We ran GFN1-xTB (tight binding) on Al4AsGaP4 (I-4) (remark: without LO-TO splitting) and found that its highest-frequency Γ mode without LO–TO splitting is 401 1/cm.

We ran MACE-MPA-0 (machine-learned potential) on Cd2IrSr2 (C2/m) (remark: without LO-TO splitting) and found that its highest-frequency Γ mode without LO–TO splitting is 144 1/cm.

When sulfur (S) (I4/mmm) is calculated with optPBE-vdW (remark: without LO-TO splitting), the highest-frequency Γ mode without LO–TO splitting is 699 1/cm. As measured, S (orthorhombic (rhombic), Fddd) has a highest zone-centre phonon of 473 cm⁻¹ (polycrystal, 300 K, Raman-active Ag internal mode, Raman scattering).

We ran PET-OMat-S (machine-learned potential) on CCl6TeZn6 (P4/mmm) (remark: without LO-TO splitting) and found that its highest-frequency Γ mode without LO–TO splitting is 750 1/cm.

When BY3 (R-3m) is calculated with PET-OMat-S (machine-learned potential) (remark: without LO-TO splitting), the highest-frequency Γ mode without LO–TO splitting is 396 1/cm.

We ran rev-vdW-DF2 on Al2Ca2Se3Te2 (P-3m1) (remark: without LO-TO splitting) and found that its highest-frequency Γ mode without LO–TO splitting is 447 1/cm.

When I2SeSr2 (P-3m1) is calculated with PET-OMat-S+D3(BJ) (machine-learned potential) (remark: without LO-TO splitting), the highest-frequency Γ mode without LO–TO splitting is 167 1/cm.

We ran MACE-MPA-0 (machine-learned potential) on CdO4SiZn (P2/m) (remark: without LO-TO splitting) and found that its highest-frequency Γ mode without LO–TO splitting is 704 1/cm.

When CoGaMg (P4/nmm) is calculated with r2SCAN meta-GGA (remark: without LO-TO splitting), the highest-frequency Γ mode without LO–TO splitting is 299 1/cm.

We ran PET-OMat-S (machine-learned potential) on Ag3IrNi4 (P3m1) (remark: without LO-TO splitting) and found that its highest-frequency Γ mode without LO–TO splitting is 272 1/cm.

When chlorine (Cl) (Cmce) (at 6 GPa) is calculated with DFT-LDA (remark: without LO-TO splitting), the highest-frequency Γ mode without LO–TO splitting is 450 1/cm. As measured, Cl (Cmce) at ambient pressure has a highest zone-centre phonon of 540 cm⁻¹ (15 K, Raman spectroscopy).

We ran PET-OMat-S (machine-learned potential) on BeHgSe4Sn2 (P2/m) (remark: without LO-TO splitting) and found that its highest-frequency Γ mode without LO–TO splitting is 410 1/cm.

When CCl2N2Pb2 (C2/m) is calculated with MACE-MPA-0 (machine-learned potential) (remark: doubtful: it relaxed to a cell whose proportions differ from the given one's by over 8%; without LO-TO splitting), the highest-frequency Γ mode without LO–TO splitting is 2024 1/cm.

When CsNaO6Ta2 (Amm2) is calculated with DFT (PBEsol) (remark: without LO-TO splitting), the highest-frequency Γ mode without LO–TO splitting is 840 1/cm.

When HfZrCo2B6 (C2/m) is calculated with MACE-MPA-0 (machine-learned potential) (remark: without LO-TO splitting), the highest-frequency Γ mode without LO–TO splitting is 767 1/cm.

We ran DFT (PBEsol) on 4H-germanium (P6_3/mmc) (+1.5% shear strain between [0001] and [11-20]) (remark: without LO-TO splitting) and found that its highest-frequency Γ mode without LO–TO splitting is 287 1/cm. Experiment gives unstrained Ge (diamond, Fd-3m) a highest zone-centre phonon of 300.7 cm⁻¹ (single crystal, 298 K, Raman scattering).

When ZnSnP14 (Pnma) (+1.5% uniaxial strain along [010]) is calculated with DFT (PBEsol) (remark: without LO-TO splitting), the highest-frequency Γ mode without LO–TO splitting is 463 1/cm.

We ran MACE-MPA-0 (machine-learned potential) on Cr3FeS4 (I-42m) (remark: without LO-TO splitting) and found that its highest-frequency Γ mode without LO–TO splitting is 317 1/cm.

When LiAgGa2Se4 (I-4) is calculated with DFT (PBEsol) (remark: without LO-TO splitting), the highest-frequency Γ mode without LO–TO splitting is 338 1/cm.

We ran SevenNet-l3i5 (machine-learned potential) on CoNbSi2Zr (I-4m2) (remark: without LO-TO splitting) and found that its highest-frequency Γ mode without LO–TO splitting is 469 1/cm.

When Hf2NbGeO8 (Cmmm) is calculated with DFT (PBEsol) (remark: without LO-TO splitting), the highest-frequency Γ mode without LO–TO splitting is 792 1/cm.

We ran MACE-MPA-0 (machine-learned potential) on Pt3AuSi6 (R-3m) (remark: without LO-TO splitting) and found that its highest-frequency Γ mode without LO–TO splitting is 306 1/cm.

When lithium potassium tungstate (KLiWO4) (I-4) is calculated with DFT (PBEsol) (remark: without LO-TO splitting), the highest-frequency Γ mode without LO–TO splitting is 934 1/cm.

We ran PET-OMat-S (machine-learned potential) on AgGa2InLa (Imm2) (remark: without LO-TO splitting) and found that its highest-frequency Γ mode without LO–TO splitting is 210 1/cm.

When MoOs3 (Pmmn) is calculated with DFT (PBEsol) (remark: without LO-TO splitting), the highest-frequency Γ mode without LO–TO splitting is 232 1/cm.

We ran DFT (PBEsol) on SnTe3Zn2 (P-3m1) (remark: without LO-TO splitting) and found that its highest-frequency Γ mode without LO–TO splitting is 147 1/cm.

We ran DFT (PBEsol) on AlFe2Ti (P4/mmm) (-1.5% biaxial strain in the (100) plane) (remark: without LO-TO splitting) and found that its highest-frequency Γ mode without LO–TO splitting is 388 1/cm.

We ran r2SCAN meta-GGA on Cu2Nb (Immm) (remark: without LO-TO splitting) and found that its highest-frequency Γ mode without LO–TO splitting is 229 1/cm.

When AlCo2Fe (P4/mmm) is calculated with DFT (PBEsol) (remark: without LO-TO splitting), the highest-frequency Γ mode without LO–TO splitting is 383 1/cm.

We ran DFT (PBEsol) on Co2Fe2MnPd (P4mm) (remark: doubtful: it relaxed to a cell whose proportions differ from the given one's by over 8%; without LO-TO splitting) and found that its highest-frequency Γ mode without LO–TO splitting is 293 1/cm.

When B4CrY (Cmmm) is calculated with PET-OMat-S (machine-learned potential) (remark: without LO-TO splitting), the highest-frequency Γ mode without LO–TO splitting is 914 1/cm.

We ran SevenNet-l3i5 (machine-learned potential) on BaPbZr2O6 (Pmm2) (remark: without LO-TO splitting) and found that its highest-frequency Γ mode without LO–TO splitting is 671 1/cm.